Simulation summary

According to r²SCAN, the samarium vanadium oxide SmVO4 (space group I4_1/a, No. 88) (remark: without LO-TO splitting) has an ω_max(Γ) of 852 cm-1. Measurements on SmVO4 (I41/amd) find a highest zone-centre phonon of 873 cm⁻¹ (powder, Raman scattering).